Computed values

Formula  Space group  Case  Functional  Remark  Result  lab value
cubic perovskite BaMoO₃  -  -  DFT (LDA)  -  electronic density of states near the Fermi level (within about 0.2 eV) 0.368 states/eV per atom  -
ordered PbHf₀.₅Ti₀.₅O₃  P4mm, no. 99  -  r2SCAN+rVV10  -  lowest ω_opt(Γ) (< 0 if imaginary) 40.49 cm^-1  -
ordered SnGe₁.₅Si₀.₅N₄  Cm, no. 8  -  DFT-PBEsol  -  electron effective mass m* 0.18 m_0  -
InAlO₃  R32, no. 155  -  DFT-PBE  -  ε(0) 14.0  -
ordered W₀.₅Mo₀.₅S₁.₅Se₀.₅  P3m1, no. 156  -4.5% [0001] uniaxial strain, lateral dimensions fixed  GFN1-xTB (tight binding)  doubtful: it relaxed to a cell whose proportions differ from the given one's by over 8%  E_strain 13.18 meV atom⁻¹; uniaxial tensile stress (negative in compression) -6.075 GPa  -
InGaAlAs₃  Cm, no. 8  ordered, space group Cm, 57% unlike pairs  DFT-PBEsol  doubtful: it includes the strain energy of another functional's geometry  formation energy from the elements -0.30 eV per atom  -
HgPbSTe  R3m, no. 160  -  DFT (LDA)  -  B_0 66 GPa  -
NbWO₄  I-4m2, no. 119  -  DFT-PBEsol  -  B_0 220 GPa  -
Pb₃SnTi₂O₉  Cm, no. 8  +1% strain applied along the [010] axis  r2SCAN+SOC  -  V/N 13.1 A^3/atom  -
ScLuTi₂O₆  P-3m1, no. 164  +1.6% equibiaxial strain in (10-10)  DFT-PBE  -  electronic density of states near the Fermi level (within about 0.2 eV) 0.469 states/eV per atom; spin polarization near the Fermi level 58.87 %; highest spin magnetic moment among all atomic sites 0.452 μB; E_strain 5.273 meV atom⁻¹; mean biaxial stress (tension positive) 4.232 GPa  -
zinc-blende CdTe  -  -  PET-OMat-S+D3(BJ) (machine-learned potential)  -  arithmetic mean of the Voigt and Reuss shear moduli 9.62 GPa; isotropic Young's modulus in the Voigt–Reuss–Hill (VRH) scheme 26.58 GPa; elastic constant C11 44.18 GPa; elastic constant C12 34.17 GPa; elastic constant C44 14.86 GPa; Hill-averaged Poisson ratio 0.382  shear modulus 14.2 GPa, Young's modulus 38 GPa (polycrystal, 298 K), C11 53.8 GPa (zinc blende, 298 K), C12 36.81 GPa (zincblende, 298 K), C44 20.18 GPa (single crystal, 300 K), Poisson's ratio 0.41 (zincblende)
In2AsSb  P-4m2  -  PBE+D3  -  lowest ω_opt(Γ) (< 0 if imaginary) 41.43 cm^-1  -